First-principles data

| Compound | Space group | Case | Functional | Result | lab value |
|---|---|---|---|---|---|
| ZnGa2GeN4 | I-42m, no. 121 | - | strained cells' levels (r2SCAN, without spin-orbit coupling) | hole deformation potential 1.3 eV | - |
| ScSnO | P4/nmm, no. 129 | - | r2SCAN | volumetric mass density 5.68 g/cc; E_hull (compound itself excluded from the hull) 100 meV/atom; atomisation energy per atom 5.58 eV/atom; DOS at the Fermi level 0.21 per eV per atom | - |
| MgMo3S4 | P-1, no. 2 | - | r2SCAN | bulk modulus K 93 GPa | - |
| TiV2O4 | Fd-3m, no. 227 | - | r2SCAN+rVV10 | net magnetization 0.00 μB per atom | - |
| Mg2MnFe3 | P6_3/mmc, no. 194 | (0001) facet | r2SCAN | specific surface energy 1.68 J/m^2 | - |
| chalcopyrite CuGaS2 | - | - | r2SCAN | volumetric mass density 4.41 g/cc; E_hull (compound itself excluded from the hull) -69 meV/atom; atomisation energy per atom 3.86 eV/atom | density 4.35 g/cm³ (chalcopyrite) |
| Zr8C3N4 | C2/m, no. 12 | - | r2SCAN | net magnetization 0.00 μB per atom | - |
| MgAs2O6 | P-31m, no. 162 | - | G0W0@r2SCAN | onset of fast impact ionization (II) by conduction electrons in one-shot GW 14.7 eV; one-shot GW band gap adopted for the impact-ionization rate calculation 6.20 eV; hole energy at the onset of rapid impact ionization from G₀W₀ 9.6 eV; hot-electron lifetime 15 eV above the conduction band edge (G0W0) 7.82 fs | - |
| CaSn4Te5 | Immm, no. 71 | - | HSE06 | theoretical smallest direct gap 0.68 eV | - |
| CaAu8Bi3 | R3m, no. 160 | - | r2SCAN+rVV10 | E_form -0.20 eV/atom | - |
| Y2Ge2O7 | P-1 | (001) surface | r2SCAN | specific surface energy 0.72 J/m^2 | - |
| LaFeO3 perovskite | Pnma, no. 62 | - | r2SCAN+U | theoretical smallest direct gap 2.69 eV | - |
| SiPN3 | P2_1, no. 4 | gap: HSE06, wavelength: 589, thickness: 500 | r2SCAN with independent particles and HSE06's gap | difference in optical absorption threshold between polarizations 0.39 eV; absorption coefficient at 589 nm 0.00 per μm; theoretical maximum solar cell efficiency for a film 500 nm thick 0.0 %; independent-particle electronic dielectric constant 3.77; Abbe no. 48.1 | - |
| Th7Rh3 | P63mc | - | r2SCAN | V/N 27.3 Å³/atom | volume 27.40 Å³/atom (diffraction) |
| UNi8 | I4/mmm, no. 139 | - | r2SCAN | volumetric mass density 11.21 g/cc; E_hull (compound itself excluded from the hull) 54 meV/atom; atomisation energy per atom 4.83 eV/atom; DOS at the Fermi level 0.59 per eV per atom | - |
| Li3F2 | R-3m, no. 166 | - | r2SCAN+rVV10 | bulk modulus K 46 GPa | - |